VTi₃Si₄ (Pmmm, no. 47), under biaxial strain of +1% in the (001) plane, other dimensions fixed by PBE → calculated E_gap 0.00 eV
Hf3CN2 (P21/m) by PBEsol → calculated E_gap 0.00 eV
WSSe (Pm, no. 6), (001) plane strained biaxially by -1.2% by HSE06@PBE → calculated E_gap 1.33 eV; vs lab value: WSSe (P3m1): optical gap 1.89 eV (film, 1 layer, 4 K, reflectance contrast and photoluminescence)
ZrSiTe (P4/nmm) by HSE06 → calculated E_gap 0.00 eV
MnCo₆Pt (P4/mmm, no. 123), (100) plane strained biaxially by +0.75% by r2SCAN → calculated E_gap 0.00 eV
TaMoCSi (R3m, no. 160), (0001) plane strained biaxially by +0.8% by r2SCAN → calculated E_gap 0.00 eV
Mo₂Se₃Te (P3m1, no. 156), (0001) plane strained biaxially by -1.2% by HSE06@PBE → calculated E_gap 0.85 eV; vs lab value: Mo2Se3Te (alloy, P63/mmc): optical gap 1.42 eV (1 layer, photoluminescence peak)
HfWN₂ (P-6m2, no. 187), P-6m2 configuration, 25% heteroatomic pairs by RPBE → calculated E_gap 0.00 eV
BaSnF4 (P4/nmm), on the lattice of PbSnF4 by HSE06@PBE → calculated E_gap 4.17 eV
YSc6InN8 (Pmm2), +1.5% biaxial strain in the (001) plane by LDA → calculated E_gap 0.16 eV
BaPbSn₂O₆ (P4/mmm, no. 123), at 5 GPa by PBEsol → calculated E_gap 1.44 eV
GeSe, nanosheet by HSE06+D3(BJ) → calculated E_gap 3.03 eV
MnFeAl2 (P4/mmm) by optB86b-vdW → calculated E_gap 0.00 eV
MgZn₃O₄ (R3m, no. 160) by r2SCAN → calculated E_gap 1.48 eV; vs lab value: MgZn3O4 (alloy, P63mc): band gap 3.83 eV (film, optical absorption)
epsilon-FeSi (P213), +1.6% biaxial strain in the (001) plane by r2SCAN → calculated E_gap 0.27 eV; vs lab value: unstrained FeSi (B20, P213): band gap 0.06 eV (approximate value)
MgSn₅O₆ (Pm, no. 6) by HSE06@PBE → calculated E_gap 1.55 eV